LaBiOSeS (P4/nmm): theory against experiment

### Band gap
| source | value | notes |
|---|---|---|
| r2SCAN | 0.92 eV | calculated |
| HSE06 | 1.06 eV | calculated |
| r2SCAN+rVV10 | 0.83 eV | calculated |
| vdW-DF3-opt2 | 0.46 eV | calculated |
| HSE06 with spin-orbit coupling | 0.42 eV | calculated |
| expt. | 0.5 eV | polycrystal, diffuse reflectance |